Simulation summary

When K3BO3 (P63/m) (on the lattice of Tl3BO3) is calculated with r2SCAN, the mean high-frequency relative permittivity is 2.139 and the directionally averaged long-wavelength refractive index is 1.462.
We ran rVV10 on PoCl (C2/m) (+1.5% biaxial strain in the (001) plane) and found that its cell volume per atom is 31.6 Å³/atom.
We ran LDA on HfRhBi (F-43m) (remark: without LO-TO splitting) and found that its maximum zone-center phonon frequency (no LO-TO splitting) is 193 cm-1.
When TaMoW2 (Fm-3m) is calculated with r2SCAN, the E_f is -0.07 eV atom⁻¹.
We ran optB88-vdW on Ga2Si2O7 (C2/m) and found that its harmonic average of the effective mass of holes over crystal directions is 1.605 m_0.
When TiTa2Mo6 (P-31m) is calculated with r2SCAN, the E_f is -0.12 eV atom⁻¹.
When ordered In0.5Ga0.5P0.5Sb0.5 (Pmn21) (on the lattice of InGaAsSb) is calculated with AM05, the D(E) averaged from about 0.2 eV below to about 0.2 eV above E_F is 0.022 states/eV per atom.
When TiAl2 (Cmmm) (+4.5% shear strain between [100] and [001]) is calculated with r2SCAN, the D(E) averaged from about 0.2 eV below to about 0.2 eV above E_F is 0.402 states/eV per atom, the strain energy per atom is 10.40 meV per atom and the σ_shear is 4.757 GPa.
We ran PBEsol on Ti2PtN (R-3m) and found that its product of resistivity and electron mean free path in the ab plane is 8.852 10⁻¹⁶ Ω m², its ρλ along the c-axis is 41.20 10⁻¹⁶ Ω m², its ν_VRH is 0.306, its longitudinal wave velocity of the polycrystalline aggregate is 6.042 km s⁻¹, its v_t (polycrystal) is 3.195 km s⁻¹ and its Debye temperature from elastic wave velocities is 459.3 K.
When TiSiC2 (P63mc) is calculated with PET-OMAD-S (machine-learned potential), the E_f is -0.09 eV atom⁻¹.
We ran PET-OMat-S (machine-learned potential) on ordered Hg0.8Cd0.2Se0.4Te0.6 (Imm2) and found that its cell volume per atom is 34.3 Å³/atom.
When HfTa2W3C6 (P4/mmm) is calculated with PET-MAD-S 1.6 (machine-learned potential) (remark: without LO-TO splitting), the maximum zone-center phonon frequency (no LO-TO splitting) is 672 cm-1.
When Ac4AsPH4Br2 (C2/m) is calculated with PBEsol, the bulk modulus B is 56 GPa.
We ran HSE06 on LuIr (P63/mmc) (+2.4% uniaxial strain along [0001]) and found that its D(E) averaged from about 0.2 eV below to about 0.2 eV above E_F is 0.415 states/eV per atom, its mean Fermi velocity ⟨v_F⟩ is 4.008 10⁵ m/s, its strain energy per atom is 2.400 meV per atom and its σ_uniaxial (tensile > 0) is 1.326 GPa.
We ran LDA on SrRu2O6 (P-31m) (-3% biaxial strain in the (0001) plane) and found that its min. optical phonon freq. at Γ (imag. as negative) is 105.0 cm-1.
When Y3Ga (Pm-3m) is calculated with LDA, the calculated E_gap is 0.00 eV.
We ran r2SCAN+D3(BJ) on ordered In0.5Ga0.5S0.5Se0.5 (R3m) (-2% biaxial strain in the (0001) plane) and found that its cell volume per atom is 24.5 Å³/atom.
When ordered In0.5Al0.5P (Pmmn) is calculated with PBEsol, the D(E) averaged from about 0.2 eV below to about 0.2 eV above E_F is 0.456 states/eV per atom.
When La2Sb (P4/nmm) is calculated with PBEsol, the E_f is -0.88 eV atom⁻¹. In experiments on La2Sb (I4/mmm), the formation enthalpy is -293.8 kJ/mol (300 K, direct-reaction isoperibol calorimetry).
When LiNi2AsP (Cmcm) is calculated with SOGGA11, the D(E) averaged from about 0.4 eV below to about 0.4 eV above E_F is 0.596 states/eV per atom and the ΔE_mix vs. I4/mmm LiNi2P2 and I4/mmm LiNi2As2 is 7.310 meV per atom.
When CsHF2 (R-3m) is calculated with r2SCAN, the lattice constant a is 4.650 angstrom, the lattice parameter c is 14.99 angstrom, the calculated density is 3.050 g cm⁻³ and the mean nearest-neighbour distance is 1.605 angstrom. Measurements on CsHF2 (tetragonal, I4/mcm) find a density of 3.86 g/cm³ (298 K).
We ran r2SCAN on chalcopyrite AgAlS2 and found that its lattice constant a is 5.730 angstrom, its lattice parameter c is 10.35 angstrom, its calculated density is 3.891 g cm⁻³ and its mean nearest-neighbour distance is 2.336 angstrom. In experiments on it, a = 5.707, c = 10.28 Å (chalcopyrite, 298 K) and the density is 3.94 g/cm³ (chalcopyrite).
We ran HSEsol on Ti3AlC (Pm-3m) (+2.25% uniaxial strain along [110]) and found that its D(E) averaged from about 0.2 eV below to about 0.2 eV above E_F is 0.435 states/eV per atom, its strain energy per atom is 5.909 meV per atom and its σ_uniaxial (tensile > 0) is 5.928 GPa.
When Ga3Al2N4Sb (R3m) is calculated with PET-OMAD-S (machine-learned potential) (remark: without LO-TO splitting), the maximum zone-center phonon frequency (no LO-TO splitting) is 754 cm-1.
When TiGe2O6 (P-31m) is calculated with WC, the Debye temperature from elastic wave velocities is 775.9 K.
We ran SevenNet-0 (machine-learned potential) on Nb2W3Ta4 (P-3m1) (on the lattice of Nb2W3Mo4) and found that its min. optical phonon freq. at Γ (imag. as negative) is 59.07 cm-1.
When Nb4AlSnC2 (P-6m2) is calculated with r2SCAN, the D(E) averaged from about 0.2 eV below to about 0.2 eV above E_F is 0.432 states/eV per atom.
When V5In (Cmmm) is calculated with PET-MAD-S 1.6 (machine-learned potential), the E_f is 0.02 eV atom⁻¹.
When ordered CaHf0.5Zr0.5SbP (P2/m) is calculated with HSE06, the cell volume per atom is 24.7 Å³/atom.
When SrO (P63/mmc) (started as P63/mmc) is calculated with r2SCAN, the cell volume per atom is 20.4 Å³/atom. Experimentally, SrO (Fm-3m) has a volume of 14.99 Å³/atom (diffraction).
We ran PET-MAD-S 1.6 (machine-learned potential) on ordered NaMg0.5Hg0.5F3 (R3) and found that its bulk modulus B is 60 GPa.
When Ni5Al (Cmmm) is calculated with r2SCAN, the cell volume per atom is 10.8 Å³/atom.